Crystal; Space group; Theory; Remark; Mean atomic volume [Å3/atom]; observed
AlBr3; P21/c; HSEsol; it relaxed far from the starting structure; 40; volume = 33.86 Å³/atom (diffraction)
vacancy-ordered double perovskite cesium tellurium iodide; -; r²SCAN; -; 47; -
Cd2Re2O7; Fd-3m; vdW-DF2; -; 13; volume = 12.13 Å³/atom (diffraction)
rubidium carbonate (Rb2CO3); P2_1/c; PET-MAD (a learned potential that was trained on r2SCAN), at its own relaxed structure and not DFT's; -; 18; volume = 17.97 Å³/atom (diffraction)
orthorhombic palladium diselenide; -; OFR2; -; 22; volume = 21.20 Å³/atom (diffraction)
wurtzite cadmium selenide; P6_3mc; BLYP; -; 32; volume = 28.05 Å³/atom (diffraction)
strontianite (strontium carbonate); Pnma; HSE06+D3; -; 13; volume = 12.95 Å³/atom (diffraction)
chalcopyrite zinc tin phosphide; I-42d; rVV10; -; 24; -
alpha-manganese molybdate; C2/m; r2SCAN+rVV10; -; 14; volume = 14.23 Å³/atom (diffraction)
kagome-staircase nickel orthovanadate; -; vdW-DF2; -; 11; volume = 10.65 Å³/atom (diffraction)
K4Nb2S11; Pca2_1; revPBE; -; 30; volume = 25.87 Å³/atom (293 K, diffraction)
parawollastonite-type cadmium metasilicate; -; LDA; -; 12; volume = 12.62 Å³/atom (293 K, diffraction)
vacancy-ordered double perovskite cesium tin(IV) iodide; -; SCAN; -; 45; volume = 43.67 Å³/atom (293 K, diffraction)
monoclinic CuF2; P21/c; vdW-DF-cx; -; 12; volume = 11.57 Å³/atom (diffraction)
Ni2NbAl; Fm-3m; optB86b-vdW; -; 13; -
galenobismutite (Bi2PbS4); -; r2SCAN+rVV10; -; 25; volume = 24.86 Å³/atom (diffraction)
C3Fe7; Pnma; vdW-DF-cx; -; 9; volume = 9.31 Å³/atom (diffraction)
AuCdCsS2; Cmme; SCAN; -; 28; volume = 27.93 Å³/atom (diffraction)
B2 NiGa; Pm-3m; HSE06; -; 12; volume = 12.02 Å³/atom (diffraction)
SrSn2Se4; Fdd2; vdW-DF-cx; it relaxed far from the starting structure; 29; volume = 28.99 Å³/atom (293 K, diffraction)
RuO2; Pa-3; rev-vdW-DF2; -; 10; RuO2 (P42/mnm): volume = 10.46 Å³/atom (diffraction)
Heusler CuRh2Sn; -; r2SCAN0; -; 14; volume = 14.51 Å³/atom (diffraction)
Cs2Hg3I8; Cm; MS2; -; 48; volume = 45.23 Å³/atom (294 K, diffraction)
Na2Ti2Sb2O; I4/mmm; PBE+D3; -; 20; volume = 20.40 Å³/atom (diffraction)
alpha-MoO3; Pnma; BLYP; it relaxed far from the starting structure; 21; volume = 12.69 Å³/atom (diffraction)
osmium tetroxide (OsO4); C2/c; MACE-MPA-0 (a learned potential that was trained on PBE), at its own relaxed structure and not DFT's; -; 21; OsO4 (C2): volume = 16.43 Å³/atom (diffraction)
rhodium germanide (RhGe); Pnma; LAK; -; 16; volume = 15.01 Å³/atom (diffraction)
chalcopyrite manganese germanium diarsenide; -; PBEsol; -; 22; -
H4Mg10O18Si3; Pnn2; optB86b-vdW; -; 9; volume = 8.94 Å³/atom (diffraction)
B2Nd3Ni13; P6/mmm; rVV10; -; 14; volume = 13.14 Å³/atom (diffraction)
Au3Tm; Pmmn; revPBE; -; 20; volume = 18.83 Å³/atom (diffraction)
cubic Laves phase Al2Lu; -; PET-OMat (a learned potential that was trained on PBE), at its own relaxed structure and not DFT's; -; 19; -